Simulation summary

PET-OMAD-S (machine-learned potential) gives Li₆SiWO₈ (P4̄2m) a volume of 17.6 Å³/atom.

PW91 predicts that the barium cobalt platinum arsenide BaCoPtAs₂ (I4̄m2) (remark: not the ground state) has a density of states within about 0.2 eV of the Fermi level of 0.681 states/eV per atom, a spin polarisation near the Fermi level of 9.07 % and a largest spin moment on one atom of 1.106 μB.

PBE predicts that LiCu3 (I4/mmm) (-1.5% biaxial strain in the (110) plane) has a strain normal to the (110) plane of 1.337 %.

PBE gives a free-standing 2D crystal of SnSb₂Te₄ (in-plane strain: +1.6%, biaxial) an energy relative to the unstrained cell of 3.119 meV/atom and a mean in-plane stress, positive in tension of 1.480 N/m.

r2SCAN predicts that the titanium molybdenum nitride TiMoN₂ (P3m1) has a density of states within about 0.2 eV of the Fermi level of 0.394 states/eV per atom and a mean Fermi velocity of 2.497 10⁵ m/s.

PBEsol predicts that Ga2AlN3 (I-4m2) (+1.5% shear strain between [100] and [001]) has a static dielectric constant of 9.7.

PBE gives the magnesium cadmium selenide Mg₃CdSe₄ (P4̄3m) a theoretical smallest direct gap of 1.930 eV.

PET-OMat-S (machine-learned potential) gives the aluminum indium arsenide AlIn₃As₄ (P4̄3m) (remark: without LO-TO splitting) a highest zone-center phonon of 311 cm-1.

LDA predicts that In2PAs (P-4m2) (-1% biaxial strain in the (100) plane) has a lowest optical phonon at the zone centre (negative if imaginary) of 56.58 cm⁻¹.

r2SCAN gives CsCl-type TiOs a density of states within about 0.2 eV of the Fermi level of 0.182 states/eV per atom.

PBEsol gives Ge₅Si₃ (P3m1) (+1.2% biaxial strain parallel to (0001)) an energy relative to the unstrained cell of 3.625 meV/atom and a mean in-plane stress, positive in tension of 2.205 GPa.

r2SCAN gives TiSiC₂ (P6₃mc) (-1% biaxial strain parallel to (0001)) an electron effective mass of 0.38 m_e.

PBEsol predicts that FeCrSiGe (P2₁) (+0.5% biaxial strain parallel to (100)) has a volume of 12.0 Å³/atom.

HSE06@PBE gives Al₂PAs (R3m) (-3% uniaxial strain parallel to [0001]) a theoretical band gap of 1.91 eV.

PBEsol gives AlInGa4As6 (Cm) (+1.2% biaxial strain in the (001) plane) a volume of 24.0 Å³/atom.

PBEsol gives the barium titanium platinum oxide Ba₄Ti₂PtO₁₀ (Cmce) a volume of 14.6 Å³/atom. Experimentally, it has a volume of 14.81 Å³/atom (diffraction).